First-principles data

## CsB4C2N3 (C2/c, no. 15)
r²SCAN results
atomic volume: 15 Å3/atom

## Sr2PtGa3 (P-6m2, no. 187)
r²SCAN results
atomic volume: 25 Å3/atom

## HfMnIr2 (Fm-3m, no. 225)
r²SCAN results
atomic volume: 16 Å3/atom

## Mo16Co15Ga16 (I-43m, no. 217)
r²SCAN results
atomic volume: 15 Å3/atom

## CaPdCu4 (F-43m, no. 216)
r²SCAN results
atomic volume: 14 Å3/atom

## Li2ZnZrO4 (I-4m2)
r²SCAN results
atomic volume: 10 Å3/atom

## potassium hexaboride (KB6) (Pm-3m, no. 221)
r²SCAN results
atomic volume: 11 Å3/atom

## CrTi4TaO12 (Cmmm, no. 65)
HSE06 results
atomic volume: 10 Å3/atom

## VMo2Si6 (C222, no. 21)
OFR2 results
atomic volume: 13 Å3/atom

## trimagnesium diarsenide (Mg3As2) (I-42d, no. 122)
r2SCAN+rVV10 results
atomic volume: 24 Å3/atom
experimental value: Mg3As2 (Pn-3m): volume 22.70 Å³/atom (diffraction)

## Bi2OF4 (Cmcm, no. 63)
r2SCAN+rVV10 results
atomic volume: 15 Å3/atom

## Ni2GaSi (P4/mmm, no. 123)
r²SCAN results
atomic volume: 11 Å3/atom

## Sr5Bi2O2 (P4/mmm, no. 123)
r²SCAN results
atomic volume: 29 Å3/atom

## CeNb3O9 (Pna2_1, no. 33)
r²SCAN results
atomic volume: 12 Å3/atom

## Mn3Al2Si4 (C222, no. 21)
r²SCAN results
atomic volume: 12 Å3/atom

## NaInTe2 (I4/mcm, no. 140)
r2SCAN+rVV10 results
atomic volume: 31 Å3/atom
experimental value: volume 31.53 Å³/atom (diffraction)